Computed values

| Formula | Symmetry | System | measured | Method | Remark | Result |
|---|---|---|---|---|---|---|
| Ga2Sb | P63/mmc | -1.2% uniaxial strain along [0001] | - | HSE06 | - | stress along the uniaxial loading direction (positive for tension) -1.522 GPa |
| caesium aluminate | I-42d | lattice parameters set to RbAlO2 values | - | M06-SX | - | calculated band gap E_g 7.40 eV |
| Al3RhHf2 | R-3m | - | - | LDA | - | mean density of states in a window of roughly ±0.2 eV centred on E_F 0.799 states/eV per atom |
| ZnCdMnO3 | P-3m1 | - | - | r²SCAN | not the ground state; without LO-TO splitting | highest optical phonon frequency at Γ 502 cm-1 |
| Sb4Al4P3As5 | Cm | - | - | PBEsol | without LO-TO splitting | highest optical phonon frequency at Γ 452 cm-1 |
| AuNCO | Cmcm | on the lattice of AgNCO | - | GW (G0W0 from PBE) | - | calculated band gap E_g 1.66 eV |
| In2Al2NAs3 | P3m1 | - | - | PET-MAD-S 1.6 (machine-learned potential) | without LO-TO splitting | highest optical phonon frequency at Γ 524 cm-1 |
| AgPdMg4 | P4/mmm | - | - | MACE-MPA-0 (machine-learned potential) | doubtful: it relaxed to a cell whose proportions differ from the given one's by over 8% | heat of formation -0.34 eV per atom |
| Pd2Co3La | Cmmm | uniaxial strain ∥ [010]: -3% | - | PBEsol | - | average volume per atom 15.5 Å^3/atom |
| L12 Pt3Ti | - | pressure: 4 GPa | - | r²SCAN | without LO-TO splitting | highest optical phonon frequency at Γ 180 cm-1 |
| Sn6SSeTe4 | P3m1 | lattice parameters set to Ge6SSeTe4 values | - | LDA | doubtful | mean density of states in a window of roughly ±0.4 eV centred on E_F 0.199 states/eV per atom |
| AuSn | P2/m | - | AuSn (hexagonal, P63/mmc): formation enthalpy -0.158 eV/atom (298 K) | r²SCAN | - | heat of formation 0.08 eV per atom |
| CsBe4P3 | P4/mmm | -1% uniaxial strain along [100] | - | GAM | - | ΔE vs. the undeformed cell 0.816 meV atom⁻¹; stress along the uniaxial loading direction (positive for tension) -1.509 GPa |
| Bi3AuCo | P2_1/m | under biaxial strain of +1% in the (001) plane | - | r²SCAN | - | mean density of states in a window of roughly ±0.2 eV centred on E_F 0.568 states/eV per atom; ΔE vs. the undeformed cell 1.173 meV atom⁻¹; average of the two in-plane principal stresses (tension taken as positive) 0.830 GPa |
| Au2Cu | I4/mmm | - | - | r²SCAN | - | length of lattice vector a 2.889 angstrom; unit-cell parameter c 11.18 angstrom; mass density 16.28 g/cc; mean nearest-neighbour (NN) spacing 2.674 angstrom |
| Cu2NaAsTe4 | I-42m | - | - | MS-B86bl | doubtful: the gap is so narrow that the bands may be inverted | electron band mass 0.06 m₀ |
| wolframite-type gallium orthotantalate | - | under biaxial strain of -1.2% in the (001) plane | - | MACE-MPA-0+D3(BJ) (machine-learned potential) | - | average volume per atom 10.6 Å^3/atom |
| TiMnCu2S2Se2 | Fmm2 | - | - | PBEsol | not the ground state | heat of formation -0.59 eV per atom |
| GaAl5Ni2Ru4 | I4/mmm | - | - | PET-OMat-S (machine-learned potential) | - | polycrystalline shear wave velocity 3.513 km s⁻¹; Θ_D (elastic) 493.3 K |
| AuAg2Pt3Ca3Sr3 | C2 | under biaxial strain of -1.2% in the (100) plane | - | PBEsol | - | average volume per atom 25.0 Å^3/atom |
| AgLiBeGeS4 | I-4 | - | - | PBEsol | doubtful | ε(0) 8.8 |
| NiIrW2 | Pmm2 | - | - | HSE06 | - | heat of formation -0.07 eV per atom |
| ZrPd3 | I4/mmm | - | ZrPd3 (P63/mmc): formation enthalpy -338 kJ/mol | r2SCAN+SOC | - | heat of formation -0.80 eV per atom |
| zincblende beryllium sulphide | F-43m | under biaxial strain of +1% in the (110) plane | - | PET-MAD-S 1.6 (machine-learned potential) | without LO-TO splitting | highest optical phonon frequency at Γ 563 cm-1 |
| double perovskite NbScBa2O6 | - | - | - | PET-OMat-S (machine-learned potential) | - | average volume per atom 14.5 Å^3/atom |
| FeRbF6 | R-3m | - | - | MACE-MPA-0 (machine-learned potential) | doubtful: it relaxed to a cell whose proportions differ from the given one's by over 8% | C11 32.90 GPa; C12 37.15 GPa; C13 12.28 GPa; C33 16.04 GPa; C44 14.00 GPa |
| Ga6AuLa | P4/mmm | +2% biaxial strain parallel to (100), zero out-of-plane strain | - | r²SCAN | without LO-TO splitting | highest optical phonon frequency at Γ 232 cm-1 |
| α-silver gallate | - | strained +4.5% in shear between [1-100] and [11-20] | - | PBEsol | - | mean nearest-neighbour (NN) spacing 1.999 angstrom; shortest Ag–neighbor distance in the first coordination shell 2.084 angstrom; longest Ag–neighbour distance in the first coordination sphere 2.084 angstrom |
| Au2Nb3Ta5 | Amm2 | - | - | BEEF-vdW | - | average volume per atom 18.2 Å^3/atom |
| B2S3 | Cmc21 | +1% uniaxial strain along [100] | - | PBEsol | - | ΔE vs. the undeformed cell 0.699 meV atom⁻¹; stress along the uniaxial loading direction (positive for tension) 1.595 GPa |
| A15 SnV3 | - | +1% biaxial strain parallel to (001), zero out-of-plane strain | - | r²SCAN | without LO-TO splitting | highest optical phonon frequency at Γ 256 cm-1 |
| GaIn4As4Sb | R3m | - | - | PET-MAD-S 1.6 (machine-learned potential) | - | lowest zone-centre optic mode frequency (negative when imaginary) 30.30 cm-1 |